Computed values

crystal & space group & system & method & ρph(300 K) in the ab plane [μΩ·cm] & c-axis ρe-ph at 300 K [μΩ·cm] & λep & electron mean free path at 300 K [nm] & experimental value \\
\hline
TiNbC₂ & P4/mmm, tetragonal & - & r2SCAN meta-GGA & 19.20 & 17.16 & 0.584 & 5.570 & - \\
Hf₂CN & R3̄m, rhombohedral & - & r2SCAN meta-GGA & 10.73 & 11.84 & 0.464 & 9.743 & - \\
niccolite (NiAs) & - & +1% biaxial strain in the (0001) plane & DFT (PBEsol) & 17.52 & 19.38 & 0.601 & 4.960 & unstrained NiAs (niccolite, P63/mmc): resistivity 200 μΩ cm (natural mineral sample) \\
NiAs-type SnCu & P63/mmc & +2% uniaxial strain along [0001] & DFT (PBEsol) & 5.231 & 6.950 & 0.330 & 16.35 & - \\
L10 NiCu & - & - & r2SCAN meta-GGA & 3.847 & 4.115 & 0.136 & 19.66 & - \\
β-LiAl & Fd-3m & +1.5% uniaxial strain along [111] & DFT (PBEsol) & 36.13 & 29.58 & 0.284 & 12.59 & unstrained LiAl (Fd-3m): resistivity 21 μΩ cm (295 K); unstrained LiAl (NaTl type, Fd-3m): resistivity 10 μΩ cm (approximate value) \\
rock-salt LaS & Fm-3m & +3% biaxial strain in the (001) plane & DFT (PBEsol) & 18.82 & 14.66 & 0.394 & 7.029 & unstrained LaS (NaCl type, Fm-3m): resistivity 30 μΩ cm; unstrained LaS (cubic, Fm-3m): resistivity 25 μΩ cm \\
ZrTaC₂ & P6̄m2, hexagonal & - & r2SCAN meta-GGA & 70.02 & 47.26 & 1.615 & 1.916 & - \\